KH2PO3Se in Cm; PBEsol (remark: without LO-TO splitting); highest-frequency Γ mode without LO–TO splitting 2299 cm^-1
InSbSSe2 in P3m1, No. 156, uniaxial [11-20] strain of +1%, laterally clamped; rev-vdW-DF2; strong-absorption edge at α = 10 × 10⁴ cm⁻¹ 1.500 eV; R(589 nm) 43.44 %; 589 nm refractive index 3.899; optical constant k at λ = 589 nm 1.891; 193 nm refractive index 1.188; optical constant k at λ = 193 nm 1.558
NiPS3 in C2/m, No. 12, uniaxial [100] strain of +3%, laterally clamped; LDA; highest spin magnetic moment among all atomic sites 0.974 Bohr magnetons; vs experiment: unstrained NiPS3 (monoclinic layered honeycomb, C2/m): ordered moment 1.05 μB (for Ni, quoted from earlier experiment)
YFeCd5 in P4/mmm, No. 123, under biaxial strain of -1.6% in the (110) plane; PBEsol (remark: not the ground state); V/N 21.1 A^3/atom